Simulation summary

When tetragonal LaCoSi (lanthanum cobalt silicide) in No. 129 is calculated with r2SCAN, the mean atomic volume is 20 Å^3/atom. When monoclinic BaSb2Se4 in No. 14 is calculated with r²SCAN+rVV10, the mean atomic volume is 30 Å^3/atom. Measurements on it find a volume of 29.31 Å³/atom (diffraction). We ran r²SCAN+rVV10 on ThAsPo in P4/nmm and found that its mean atomic volume is 29 Å^3/atom. We ran r2SCAN on rhombohedral intermetallic Y2Rh4TlPb in No. 166 and found that its mean atomic volume is 19 Å^3/atom. We ran r2SCAN on BaLaAlO4 in I4mm and found that its mean atomic volume is 14 Å^3/atom. We ran r2SCAN on Ca6Ni2As in P-3m1 and found that its mean atomic volume is 33 Å^3/atom. We ran HSE06 on vacancy-ordered double perovskite Cs2GeCl6 in No. 225 and found that its mean atomic volume is 32 Å^3/atom. As measured, it has a volume of 29.56 Å³/atom (diffraction). We ran r²SCAN+rVV10 on Na3Sb2Br9 in C2 and found that its mean atomic volume is 32 Å^3/atom. When hexagonal WLi3O3N in No. 186 is calculated with r2SCAN, the mean atomic volume is 11 Å^3/atom. We ran r2SCAN on tetragonal Ni2Be4P (nickel beryllium phosphide) in No. 123 and found that its mean atomic volume is 10 Å^3/atom. When orthorhombic LiCa2AlC2 (lithium calcium aluminum carbide) in No. 72 is calculated with r²SCAN+rVV10, the mean atomic volume is 14 Å^3/atom. We ran r2SCAN on cubic ordered ZnSe0.25S0.75 in No. 215 and found that its mean atomic volume is 20 Å^3/atom. When Ir3ZnIn2 in P-3m1 is calculated with PBEsol, the mean atomic volume is 16 Å^3/atom. We ran r2SCAN on tetragonal NaPdP (sodium palladium phosphide) in No. 123 and found that its mean atomic volume is 19 Å^3/atom. When orthorhombic IrPS in No. 31 is calculated with r2SCAN, the mean atomic volume is 16 Å^3/atom. When hexagonal YScS2 (yttrium scandium sulfide) in No. 194 is calculated with r2SCAN, the mean atomic volume is 20 Å^3/atom. We ran r²SCAN+U on Li3NiMnO5 in P2/c and found that its mean atomic volume is 8 Å^3/atom. When monoclinic AgIBr in No. 8 is calculated with LDA, the mean atomic volume is 28 Å^3/atom. We ran r²SCAN+rVV10 on Li2ZnSn in F-43m and found that its mean atomic volume is 17 Å^3/atom. In experiments on Li2ZnSn (Fm-3m), the volume is 18.38 Å³/atom (diffraction). We ran PBEsol on LiBeGe in F-43m and found that its mean atomic volume is 14 Å^3/atom. When orthorhombic LiFe2Si (lithium iron silicide) in No. 59 is calculated with r2SCAN, the mean atomic volume is 12 Å^3/atom. We ran r2SCAN on tetragonal ErTaO4 (erbium tantalum oxide) in No. 88 and found that its mean atomic volume is 12 Å^3/atom. Experimentally, ErTaO4 (P2/c) has a volume of 12.17 Å³/atom (diffraction). We ran r²SCAN+rVV10 on trigonal HfGa2S4Cl2 in No. 164 and found that its mean atomic volume is 23 Å^3/atom. We ran r²SCAN+rVV10 on orthorhombic SiNH2F3 in No. 20 and found that its mean atomic volume is 8 Å^3/atom.